crystal & space group & system & functional & remark & result & lab value \\
\hline
MgZn2-type ZrTc2(10-11) surface & - & - & DFT (r2SCAN) & - & electron work function 3.46 eV & - \\
BaPd3Cu2(21-30) surface & P6/mmm, no. 191 & - & DFT (PBEsol) & - & surface energy γ 1.32 J/m^2 & - \\
Ba2In2O5 & Ima2 & (310) surface & r2SCAN+rVV10 & may be polar & surface energy γ 1.27 J/m^2 & - \\
Pt5GaP(001) surface & P4/mmm, no. 123 & - & DFT (r2SCAN) & - & electron work function 5.62 eV & - \\
Cu9Au5 & C2/m, no. 12 & - & DFT (r2SCAN) & - & heat of formation -0.04 eV atom⁻¹ & - \\
BaCd2Cl6 & P-31m, no. 162 & - & hybrid DFT (HSE06) & - & calculated smallest valence-to-conduction band separation at the same k-point 5.57 eV & - \\
BaZn(CO3)2 & R-3, no. 148 & - & hybrid DFT (HSE06) & - & calculated smallest valence-to-conduction band separation at the same k-point 5.86 eV; calculated fundamental gap including spin–orbit effects 5.86 eV & - \\
PtGa & P213, no. 198 & - & DFT (r2SCAN) & - & B0 192 GPa & - \\
3C-SrIrO3 & - & - & DFT (r2SCAN) & - & shear modulus 64 GPa; E-modulus 172 GPa & - \\
Ta4ReAs4(110) surface & I4/m, no. 87 & - & DFT (r2SCAN) & - & surface energy γ 1.04 J/m^2 & - \\
face-centered cubic elemental silver & - & - & r2SCAN+rVV10 & - & mean atomic volume 16.9 Å^3/atom & volume = 17.05 Å³/atom (293 K, diffraction) \\
CeThSi4 & I-4m2 & (112) surface & RPBE & - & energy of nitrogen adsorption with the revised Perdew–Burke–Ernzerhof (RPBE) functional -1.04 eV & - \\